Simulation summary

With DFT (PBEsol), we obtain for SnSiGe2 (space group P63mc) (+0.8% biaxial strain in the (0001) plane) a cell parameter a of 4.156 Å, a cell length c of 13.51 Å, a theoretical density of 4.799 g cm⁻³, a mean distance to the closest neighbouring atom of 2.487 Å, a shortest center-to-vertex distance in the Ge coordination polyhedron of 2.430 Å and a maximum first-shell Ge–neighbour separation r_max of 2.637 Å.
With SevenNet-0 (machine-learned potential), we obtain for RuMnPtNi (space group #47) a cell volume per atom of 13.2 Å3/atom.
With HSE06 hybrid DFT, we obtain for a 2D sheet of TiS₂ (on the lattice of SnS2) a computed band gap of 1.54 eV.
With vdW-DF-C09, we obtain for SrB6 (space group Pm-3m) (-0.8% uniaxial strain along [110]) an E_strain of 0.423 meV per atom and a uniaxial stress (tension positive) of -1.581 GPa.
Calculations on La2FeNiGa4 (space group Amm2) with DFT (PBE) yield a total magnetic moment per atom of 0.25 μB per atom.
With DFT (PBE), we obtain for ScWAs₂ (space group #187) (at 7.5 GPa) an average DOS within approximately ±0.2 eV of the Fermi level of 0.652 states/eV per atom.
With SevenNet-0 (machine-learned potential), we obtain for CoCu₃Al₈ (space group #5) a cell volume per atom of 14.6 Å3/atom.
With DFT-LDA, we obtain for a 2D sheet of SbP an E_form of 0.23 eV atom⁻¹.
Calculations on ordered In₀.₅Ga₀.₅S (space group #187) with PBE+D4 yield a mh* (harmonic average over directions) of 0.311 mₑ, an isotropic shear modulus μ (Hill approximation) of 21.46 GPa, a polycrystalline Young's modulus (Hill) of 53.91 GPa, an elastic constant C11 of 93.03 GPa and an elastic constant C12 of 28.51 GPa.
With r2SCAN+D3(BJ), we obtain for W₂Mo₂S₅Se₃ (space group #156) (+3.6% biaxial strain in the (0001) plane, other dimensions held) (remark: without LO-TO splitting) a highest Γ-point phonon frequency of 429 1/cm.
Calculations on AlBNP (space group #187) with DFT-LDA yield an elastic constant C33 of 33.16 GPa and an elastic constant C44 of 10.20 GPa.
Calculations on YHF (space group F-43m) (at 12 GPa) with DFT (PBE) yield a cell parameter a of 5.233 Å, a theoretical density of 5.048 g cm⁻³, a mean distance to the closest neighbouring atom of 2.266 Å and an average nearest-neighbor distance at the 8-coordinate Y site of 2.266 Å.
With PET-OMAD-S+D3(BJ) (machine-learned potential), we obtain for InTe (space group #194) (remark: without LO-TO splitting) a highest Γ-point phonon frequency of 209 1/cm.
With r2SCAN meta-GGA, we obtain for HfZr2Nb2N5 (space group R3m) a cell volume per atom of 11.4 Å3/atom.
Calculations on EuAg₃Hg₂ (space group #65) with DFT (PBEsol) (remark: doubtful) yield an average DOS within approximately ±0.2 eV of the Fermi level of 0.812 states/eV per atom and a spin polarization around the Fermi energy of 43.69 %.
Calculations on In₅GaP₆ (space group #156) with SCAN yield a mh* (harmonic average over directions) of 0.176 mₑ.
With DFT (PBE), we obtain for SnSi2O6 (space group C2) (remark: without LO-TO splitting) a highest Γ-point phonon frequency of 1057 1/cm.
With PET-OMat-S (machine-learned potential), we obtain for MnFePtCo (space group #47) (+0.5% biaxial strain in the (100) plane) a cell volume per atom of 11.6 Å3/atom.
With DFT (PBE), we obtain for TiNbC₂ (space group #123) an elastic-constant Debye temperature TD of 851.8 K.
With DFT (PBEsol), we obtain for AgCrTe₂ (space group #160) a cell volume per atom of 25.0 Å3/atom.
With r2SCAN meta-GGA, we obtain for GaIn2BSb4 (space group Pm) a cell volume per atom of 29.0 Å3/atom.
Calculations on LuGaAl2O6 (space group Cm) with DFT (PBEsol) yield a bulk modulus B of 120 GPa.
With r2SCAN meta-GGA, we obtain for YIn₂AlO₆ (space group #146) (+1.6% uniaxial strain along [0001], other dimensions held) a computed smallest direct gap of 2.972 eV.
With r2SCAN meta-GGA, we obtain for SrAl₂TiO₆ (space group #121) a mh* (harmonic average over directions) of 1.065 mₑ.
With GLLB-SC, we obtain for CdHgBr₂I₂ (space group #115) (remark: doubtful) a mh* (harmonic average over directions) of 0.726 mₑ.
Calculations on Hf2Ti2VN5 (space group Imm2) with MACE-MPA-0 (machine-learned potential) yield a cell volume per atom of 10.4 Å3/atom.
Experimentally, C (diamond, Fd-3m) has a smallest direct gap of 7.12 eV (natural diamond, onset of direct absorption, optical absorption). With GW (G0W0@PBE), we obtain for 4H-C a computed smallest direct gap of 7.042 eV.
Calculations on Sb2RuFeO6 (space group R3) with PET-OMat-S (machine-learned potential) yield an elastic constant C44 of 14.58 GPa.
Calculations on Pb₃CGe₂ (space group #8) with vdW-DF-cx yield an average DOS within approximately ±0.4 eV of the Fermi level of 0.295 states/eV per atom.
With revPBE, we obtain for ZnFe2S4 (space group Fd-3m) a total magnetic moment per atom of 0.29 μB per atom.
When NbRh (Pmma) is measured, the volume is 15.25 Å³/atom (diffraction). With PET-OMAD-S (machine-learned potential), we obtain for NbRh (space group #51) a cell volume per atom of 15.4 Å3/atom.
Calculations on SnGe2SiO8 (space group Cmm2) with SCAN yield a computed smallest direct gap of 2.361 eV.